{"compound": "antiperovskite Sr3PbO", "experimental value": "volume 27.32 Å³/atom (diffraction)", "method": "DFT-PBEsol", "volume [Å³ per atom]": 26.9}
{"compound": "hexagonal close-packed lead", "system": "(0001) face, 17.5 Å thin film", "experimental value": "Pb (fcc, Fm-3m): mean surface energy 0.61 J/m² (value for 0 K)", "method": "PET-MAD-S 1.6 (machine-learned potential)", "surface energy [J/m²]": 0.31}